DFT results

CaLu2O4 (Fd-3m) by r²SCAN → cell volume per atom 14.9 Å3/atom; vs experiment: CaLu2O4 (Pnma): volume 13.29 Å³/atom (diffraction)